zinc-blende CuCl (F-43m) | revTPSS | mean atomic volume: 19.5 Å3/atom; vs measured: volume = 19.90 Å³/atom (diffraction)
BaCd2PAs (P4mm) | r2SCAN meta-GGA | mean atomic volume: 30.1 Å3/atom
NaLiNb2O6 (R3) | PET-OMAD-S+D3(BJ) (machine-learned potential) | mean atomic volume: 11.1 Å3/atom
Ge2OF5 (C2/m) | SevenNet-l3i5 (machine-learned potential) | mean atomic volume: 12.0 Å3/atom
CaPd2As2 (I4/mmm) | SevenNet-0 (machine-learned potential) | mean atomic volume: 19.5 Å3/atom
Ta3Li (Pm-3n) | GGA-PBEsol | mean atomic volume: 16.8 Å3/atom
PbZnTe2 (I4/mcm), at 2 GPa | GGA-PBE | mean atomic volume: 27.6 Å3/atom
β-cristobalite SiO2 (I-42d), P = 2.5 GPa | PET-OMat-S (machine-learned potential) | mean atomic volume: 14.2 Å3/atom; vs measured: SiO2 (P3121) at ambient pressure: volume = 12.58 Å³/atom (diffraction)